Computed values

Nb$_2$V$_4$ZnAl intermetallic (space group R$\bar{3}$m, rhombohedral); DFT-r2SCAN; maximum atomic magnetic moment μ$_{max}$ 2.03 μ_B; μ$_{0M}$ 0.00 T; Fermi-level spin polarization magnitude 0.0 %
LiGe$_4$P$_3$ (space group Amm2, orthorhombic); DFT-r2SCAN; net magnetic moment μ 0.00 μ_B/atom
Mg$_5$S$_3$Cl$_4$ (space group C2/m, monoclinic); DFT-r2SCAN; E$_f$ -1.89 eV per atom
V$_3$PS$_3$ (space group P6$_3$/m, hexagonal), double counting: fixed, kelvin: 600; PBEsol+DMFT at 600 K with a fixed double counting, paramagnetic; E$_g$ (DMFT, paramagnetic) 0.0 eV; DMFT mass renormalization 1.6; electronic specific heat coefficient γ per formula unit from dynamical mean-field theory 27.3 mJ/(mol K²); largest long-lived local moment along one axis in paramagnetic DMFT 0.5 μ_B; maximum DMFT instantaneous local moment √⟨m_z²⟩ 1.93 μ_B
cobalt iron oxide CoFe$_5$O$_8$ (space group C2/m, monoclinic); r2SCAN+U; maximum atomic magnetic moment μ$_{max}$ 3.95 μ_B; μ$_{0M}$ 0.55 T; energy change from FM to the most stable non-FM ordering -198 meV per magnetic atom
BaSrScZr$_2$N$_5$ (space group Imm2, orthorhombic); DFT-r2SCAN; E$_f$ -1.42 eV per atom
barium copper arsenide BaCuAs (space group P6$_3$/mmc, hexagonal); DFT-HSE06; calculated minimum direct band gap 0.73 eV
RbBiO3 (space group Pmmm); r2SCAN+rVV10; calculated E$_g$ 0.41 eV
BaMg$_2$(PO$_4$)$_2$ (space group P321, trigonal); DFT-r2SCAN; E$_f$ -2.94 eV per atom
CsBaTa2S6 (space group P-6); DFT-HSE06; calculated E$_g$ 0.30 eV
lithium manganese aluminum oxide LiMn$_2$AlO$_6$ (space group R3, rhombohedral); r2SCAN+U; maximum atomic magnetic moment μ$_{max}$ 2.61 μ_B; μ$_{0M}$ 0.78 T; energy change from FM to the most stable non-FM ordering 2 meV per magnetic atom
UPtAl intermetallic (space group P$\bar{6}$2m, hexagonal); DFT-r2SCAN; net magnetic moment μ 0.00 μ_B/atom [measured: saturation moment per atom = 0.46 μB (magnetisation along the easy c axis)]